Simulation summary

## Rb2TeBrCl5 (space group I4mm)
DFT (LDA) results
E_f: -1.46 eV per atom

## TaVTe8 (space group P422)
PET-OMat-S (machine-learned potential) results
E_f: -0.22 eV per atom

## KNbO3 (potassium niobium oxide) (space group R-3)
SevenNet-0+D3(BJ) (machine-learned potential) results
E_f: -2.49 eV per atom
measured: KNbO3 (orthorhombic perovskite, Amm2): formation enthalpy = -1336 kJ/mol (powder, 298 K, oxide melt solution calorimetry with thermochemical cycle)

## B2Nb2S7O (space group Cm)
DFT-PBEsol results
E_f: -0.80 eV per atom

## ordered Hf0.75Ti0.25O2 (space group I-42m)
DFT-r2SCAN results
remark: doubtful: it includes the strain energy of another functional's geometry
E_f: -3.75 eV per atom

## ordered Ge0.5Si0.5O2 (space group Pmn2_1)
PBE+D3(BJ) results
remark: doubtful: it includes the strain energy of another functional's geometry
E_f: -2.04 eV per atom

## ordered Hf0.25Ti0.75 (space group Imm2)
WC results
remark: doubtful: it includes the strain energy of another functional's geometry
E_f: 0.04 eV per atom

## LiAg3Br4 (space group C2/m)
PET-MAD-S 1.6 (machine-learned potential) results
E_f: -0.87 eV per atom

## Li3VS4 (space group P-43m)
DFT-PBEsol results
E_f: -1.08 eV per atom

## BaSr3Sn4O12 (space group P-42m)
DFT-PBEsol results
remark: doubtful: it includes the strain energy of another functional's geometry
E_f: -2.35 eV per atom

## TaWS3Se (space group C2/m)
rev-vdW-DF2 results
remark: doubtful: it includes the strain energy of another functional's geometry
E_f: -1.01 eV per atom

## Ba2YNbO6 (space group Fm-3m)
DFT-PBEsol results
remark: doubtful: it includes the strain energy of another functional's geometry
E_f: -3.19 eV per atom

## MgO (magnesia)
DFT-PBE results
remark: doubtful: it includes the strain energy of another functional's geometry
E_f: -2.68 eV per atom
measured: formation enthalpy = -601.7 kJ/mol (298 K, coarse-crystalline)

## ordered W0.5Mo0.5S1.25Se0.75 (space group Cm), 2D slab, 1 layer thick
PBE+D3(BJ) results
E_f: -0.74 eV per atom

## YNbO4 (yttrium orthoniobate) (space group P2_1)
DFT-PBE results
remark: doubtful: it includes the strain energy of another functional's geometry
E_f: -3.13 eV per atom

## Bi2Sb4Se6Te3 (space group C2/m)
PBE+D3(BJ) results
E_f: -0.24 eV per atom